Calculated properties

Compound	Symmetry	Case	Method	E_vac − E_VBM [eV]	experiment
GeSiO4	P2/c, monoclinic	(0 0 1) slab, slab thickness = 9.3 Å	vdW-DF-C09	7.40	-
InGa3P4	Cm, monoclinic	(0 1 0) slab, slab thickness = 7.8 Å	PBE+D3(BJ)	5.31	-
Bi2Te2Se	R-3m	sheet, 2 layers	HSE06@PBE	5.18	-
NaSnN	P63mc	(11-20) surface, 8.3 Å film	HSE06@PBE	3.94	-
GaSe	P-6m2, hexagonal	2D sheet, 2-layer stack	revPBE+D3(BJ)	5.36	GaSe (P-6m2): ionisation energy = 5.4 eV (ultraviolet photoemission in ultrahigh vacuum)
TiSiC2	P63mc	(11-20) surface, 6.4 Å film	optB88-vdW	4.42	-
SnSeS	Imma	(110) surface, 13.5 Å film	HSE06@PBE	6.42	-
BiSbI6	P312	sheet, 1 layer	r²SCAN+D3(BJ)	6.44	-